Crystal	Space group	Case	Method	Remark	Result	observed
Nb3WO8	P2/m	at 10 GPa	PBE	-	density of states within about 0.4 eV of the Fermi energy 0.429 states/eV per atom	-
InSbSe3	R3m	at 8 GPa	PBEsol	-	volumetric change -9.815 %	-
Y2Sc3AlN6	P3m1	-	SevenNet-l3i5 (machine-learned potential)	without LO-TO splitting	maximum zone-center phonon frequency (no LO-TO splitting) 683 1/cm	-
thulium arsenide	Fm-3m	on the lattice of TmSb	PBEsol	doubtful: the cells may be in different spin or electronic states, so their differences needn't come from the stated change	net magnetization 0.81 μB/atom	-
Hf2GeO6	P-3m1	-	PBE	-	CBM effective mass 0.85 m_0	-
Al2SnO5	Cmcm	+1.6% biaxial strain in the (001) plane, other dimensions held	PBEsol	doubtful	m_h* (harmonic average over directions) 1.459 m_0	-
Mg3Au	P63/mmc	-0.8% biaxial strain in the (0001) plane	PBE	-	average volume per atom 20.2 Å³ per atom	unstrained Mg3Au (P63/mmc): volume = 19.72 Å³/atom (diffraction)
Hf3V2N5	R-3m	+2% uniaxial strain along [0001]	MACE-MPA-0 (machine-learned potential)	-	average volume per atom 10.6 Å³ per atom	-
Fe4Mn	R-3m	at 4.5 GPa	PBE	-	density of states within about 0.2 eV of the Fermi energy 1.461 states/eV per atom; DOS spin polarization near E_F 4.70 %; maximum local spin moment 1.012 μB	-
gamma-Fe2SiO4	Fd-3m	-	PBEsol	-	average volume per atom 9.7 Å³ per atom	volume = 9.98 Å³/atom (296 K, diffraction)
WSeTe	P3m1	-3.6% biaxial strain in the (0001) plane	rev-vdW-DF2	-	ΔE vs. the undeformed cell 38.00 meV atom⁻¹; average in-plane normal stress (+ tensile, − compressive) -7.775 GPa	-
W2Mo2Ge3Si5	Pm	+2% uniaxial strain along [010]	PBEsol	-	lattice parameter a 4.579 Å; lattice parameter b 4.676 Å; unit-cell edge length c 7.924 Å; density 8.984 g/cc; mean nearest-neighbour distance 2.597 Å; smallest first-neighbour distance of tungsten 2.591 Å	-
thallium chloride	Fm-3m	+2.25% uniaxial strain along [001]	PBE	-	theoretical smallest direct gap 2.586 eV	unstrained TlCl (Pm-3m): smallest direct gap = 3.42 eV
niobium phosphide	I41md	+1.5% biaxial strain in the (001) plane	PBEsol	-	lowest ω_opt(Γ) (< 0 if imaginary) 178.6 1/cm	-
NaMgAs	P4/nmm	-	PBE+D3(BJ)	-	lowest ω_opt(Γ) (< 0 if imaginary) 119.5 1/cm	-
ordered Cd0.5Zn0.5Se	P3m1	+1.5% uniaxial strain along [0001]	PBE0@PBE	-	theoretical band gap E_g 2.25 eV	unstrained Cd0.5Zn0.5Se (alloy, F-43m): band gap = 2.1 eV (experimental value quoted from Adachi's 2009 compilation)